Calculated properties

compound & symmetry & case & theory & remark & result & experimental value \\
\hline
Ga$_2$SSe$_2$ & I4$_1$md & neutral native S interstitial (S$_\text{i}$), periodic cell with 50 atoms & DD-RSH-CAM & - & calculated maximum bandgap in the neighbourhood of the Fermi energy 3.510 eV; calculated gap between the highest occupied and lowest unoccupied levels 3.510 eV & - \\
Cs2PtCl2Br2 & Pmm2 & - & TM & - & calculated maximum bandgap in the neighbourhood of the Fermi energy 2.027 eV; calculated gap between the highest occupied and lowest unoccupied levels 2.027 eV & - \\
Ba2Bi2O7 & Imma & Sr substituting for Ba (site 2 of 2), 1 in 8 & HISS & - & calculated maximum bandgap in the neighbourhood of the Fermi energy 2.345 eV; calculated gap between the highest occupied and lowest unoccupied levels 2.345 eV & - \\
copper selenate (CuSeO$_4$) & C2/c & Te on the Se site (TeSe), substituted fraction x = 1/6 & HSE06 hybrid DFT & - & calculated maximum bandgap in the neighbourhood of the Fermi energy 3.845 eV; calculated gap between the highest occupied and lowest unoccupied levels 3.845 eV; net magnetic moment of the simulation cell (spin only) 6 Bohr magnetons; maximum spin magnetic moment on a single atom 0.771 Bohr magnetons & - \\
ordered CuIn$_{0.5}$Al$_{0.5}$SSe & P1 & Pb on the In site (PbIn), substituted fraction x = 1/4 & r2SCAN meta-GGA & - & calculated maximum bandgap in the neighbourhood of the Fermi energy 0.819 eV; calculated gap between the highest occupied and lowest unoccupied levels 0.000 eV & - \\
Sn$_4$TiSe$_{10}$ & P$\bar{3}$m1 & neutral Se vacancy (VSe) (site 5 of 5), periodic cell with 45 atoms & HISS & - & calculated maximum bandgap in the neighbourhood of the Fermi energy 0.995 eV; calculated gap between the highest occupied and lowest unoccupied levels 0.995 eV & - \\
NaGeCl$_3$ & R3c & neutral Cl vacancy (VCl), periodic cell with 30 atoms & mBEEF & - & calculated maximum bandgap in the neighbourhood of the Fermi energy 2.312 eV; calculated gap between the highest occupied and lowest unoccupied levels 1.439 eV & - \\
YTlSSe & P63mc & - & HISS & - & calculated maximum bandgap in the neighbourhood of the Fermi energy 2.073 eV; calculated gap between the highest occupied and lowest unoccupied levels 2.073 eV & - \\
Rh2O3(II)-type alumina & - & Te on the Al site (TeAl), doped with 6.25% tellurium & DSH & doubtful & calculated maximum bandgap in the neighbourhood of the Fermi energy 3.466 eV & undoped Al2O3 (phase not stated): band gap 8.7 eV (approximate value) \\
ordered HfSn$_{0.5}$Ge$_{0.5}$O$_4$ & P2/m & neutral O vacancy (VO) (next to 1 Ge and 2 Hf), periodic cell with 24 atoms & HSE06 hybrid DFT & - & calculated maximum bandgap in the neighbourhood of the Fermi energy 2.512 eV; calculated gap between the highest occupied and lowest unoccupied levels 2.512 eV & - \\
FeSr$_2$O$_3$F & I4mm & neutral F vacancy (VF), periodic cell with 28 atoms & HSEsol & - & calculated maximum bandgap in the neighbourhood of the Fermi energy 2.133 eV; calculated gap between the highest occupied and lowest unoccupied levels 2.133 eV; net magnetic moment of the simulation cell (spin only) 1 Bohr magnetons; maximum spin magnetic moment on a single atom 4.043 Bohr magnetons & - \\
SnTiS$_4$ & P$\bar{3}$m1 & - & RS-DDH & - & calculated maximum bandgap in the neighbourhood of the Fermi energy 0.988 eV; calculated gap between the highest occupied and lowest unoccupied levels 0.988 eV & - \\
stannite CZTS & - & Ru on the Sn site (RuSn), substituted fraction x = 1/4 & HSE06 hybrid DFT & - & calculated maximum bandgap in the neighbourhood of the Fermi energy 1.104 eV; calculated gap between the highest occupied and lowest unoccupied levels 1.104 eV & - \\
Zn3Si3WO12 & R3 & Ga substituting for Si, 1 in 6 & WC & doubtful & calculated maximum bandgap in the neighbourhood of the Fermi energy 2.485 eV & - \\
Cd8S3Se5 & P3m1 & - & DD-r2SCANH & - & calculated maximum bandgap in the neighbourhood of the Fermi energy 2.075 eV; calculated gap between the highest occupied and lowest unoccupied levels 2.075 eV & - \\
Ga$_4$In$_2$Te$_3$S$_3$ & - & Sb on the Te site (SbTe) (next to 1 Ga and 2 In) in a sheet, doped with 16.7% antimony & HSEsol & - & calculated maximum bandgap in the neighbourhood of the Fermi energy 1.219 eV; calculated gap between the highest occupied and lowest unoccupied levels 0.000 eV & - \\
copper germanium sulfide (Cu$_2$GeS$_3$) & Fdd2 & Se on the S site (SeS) (site 1 of 3), substituted fraction x = 1/12 & HSE06 hybrid DFT & - & calculated maximum bandgap in the neighbourhood of the Fermi energy 0.986 eV; calculated gap between the highest occupied and lowest unoccupied levels 0.986 eV & undoped Cu2GeS3 (Cc): band gap 1.59 eV (exciton photoluminescence) \\
zinc-blende cadmium sulfide & - & Mo on the Cd site (MoCd), substituted fraction x = 1/16 & HSE06 hybrid DFT & - & calculated maximum bandgap in the neighbourhood of the Fermi energy 2.059 eV; calculated gap between the highest occupied and lowest unoccupied levels 0.223 eV & undoped CdS (sphalerite, F-43m): band gap 2.42 eV (298 K) \\
Cd2SiO4 & Fddd & neutral O vacancy, 28-atom cell & r2SCAN meta-GGA & - & calculated maximum bandgap in the neighbourhood of the Fermi energy 1.914 eV; calculated gap between the highest occupied and lowest unoccupied levels 1.914 eV & - \\
Mg$_2$CaS$_3$ & P$\bar{3}$m1 & neutral Cu interstitial defect (Cu$_\text{i}$), periodic cell with 24 atoms & DFT (PBEsol) & doubtful & calculated maximum bandgap in the neighbourhood of the Fermi energy 2.252 eV & - \\
Ni$_3$PtO$_6$ & R3 & - & HSE06 hybrid DFT & - & calculated maximum bandgap in the neighbourhood of the Fermi energy 1.824 eV; calculated gap between the highest occupied and lowest unoccupied levels 1.824 eV; maximum spin magnetic moment on a single atom 1.722 Bohr magnetons & - \\
Sn$_3$Ti$_2$S$_6$Se$_4$ & P3m1 & neutral Se-on-S antisite defect (SeS) (site 4 of 6), periodic cell with 45 atoms & PBEsol0 & - & calculated maximum bandgap in the neighbourhood of the Fermi energy 1.397 eV; calculated gap between the highest occupied and lowest unoccupied levels 1.397 eV & - \\
NaSr2InBr6 & R3 & neutral Sr vacancy (site 2 of 2), 30-atom cell & HSE06 hybrid DFT & - & calculated maximum bandgap in the neighbourhood of the Fermi energy 1.874 eV; calculated gap between the highest occupied and lowest unoccupied levels 1.212 eV & - \\
scheelite-type yttrium orthovanadate & I4$_1$/a & Cd on the Y site (Cd$_\text{Y}$), substituted fraction x = 1/4 & HSE06 hybrid DFT & - & calculated maximum bandgap in the neighbourhood of the Fermi energy 3.521 eV; calculated gap between the highest occupied and lowest unoccupied levels 0.236 eV; net magnetic moment of the simulation cell (spin only) 1 Bohr magnetons; maximum spin magnetic moment on a single atom 0.272 Bohr magnetons & undoped YVO4 (zircon, I41/amd): band gap 3.8 eV (single crystal, optical absorption and reflectance) \\